AgLiK$_{2}$Rb$_{2}$As$_{2}$ (P$\bar{1}$); MACE-MPA-0 (machine-learned potential); atomic volume 32 A^3/atom
Zn$_{2}$MgP$_{2}$ (C2/m); PET-OMat-S (machine-learned potential); atomic volume 18 A^3/atom
Cu$_{2}$CoCa$_{2}$O$_{5}$ (Cmmm); PBEsol; atomic volume 12 A^3/atom
Li$_{2}$Rb$_{3}$CsSb$_{2}$ (Pm); PBEsol; atomic volume 39 A^3/atom
TbNi2Si2 (I4/mmm); MACE-MPA-0 (machine-learned potential); atomic volume 15 A^3/atom [experiment: volume 14.95 Å³/atom (diffraction)]
InPdPtLa (R3m); PET-OMat-S (machine-learned potential); atomic volume 23 A^3/atom
Al$_{5}$P$_{4}$Sb (Cm); PET-OMat-S (machine-learned potential); atomic volume 22 A^3/atom
Ni$_{3}$Cu$_{2}$Ti (Imm2); r2SCAN+rVV10; atomic volume 12 A^3/atom
SrHOBr (C2/m); PBEsol; atomic volume 20 A^3/atom
Cu$_{3}$Ni (R$\bar{3}$m); SevenNet-l3i5 (machine-learned potential); atomic volume 12 A^3/atom
PdTiGe (P$\bar{6}$2m); r2SCAN; atomic volume 16 A^3/atom [experiment: volume 15.52 Å³/atom (293 K, diffraction)]
CrW (Imma); r2SCAN+rVV10; atomic volume 14 A^3/atom
ScSbO$_{3}$ (R3m); r2SCAN; atomic volume 15 A^3/atom
TaZr$_{2}$Se$_{6}$ (R$\bar{3}$); r2SCAN+D3(BJ); atomic volume 24 A^3/atom
Cu$_{2}$SiS$_{3}$ (Cmc2$_{1}$); r2SCAN; atomic volume 17 A^3/atom
Ba$_{4}$Si$_{2}$Te$_{5}$S$_{3}$ (P1); r2SCAN; atomic volume 36 A^3/atom
Cs2FeF4 (I4/mmm); HSE06; atomic volume 20 A^3/atom
AlHg$_{2}$AgS$_{4}$ (I$\bar{4}$2m); HSE06; atomic volume 24 A^3/atom
CuAgAl2Te4 (I-4); HSE06; atomic volume 29 A^3/atom
Ba3Pd3Ga2SiGe6 (Fmm2); PET-OMAD-S (machine-learned potential); atomic volume 21 A^3/atom
In3Au (Fm-3m); PET-OMAD-S (machine-learned potential); atomic volume 23 A^3/atom
Ni$_{5}$Ta (P$\bar{1}$); PET-OMat-S (machine-learned potential); atomic volume 12 A^3/atom
NbHf$_{2}$Ge (P4/mmm); r2SCAN; atomic volume 19 A^3/atom
RbGeH3 (P21/m); PBEsol; atomic volume 18 A^3/atom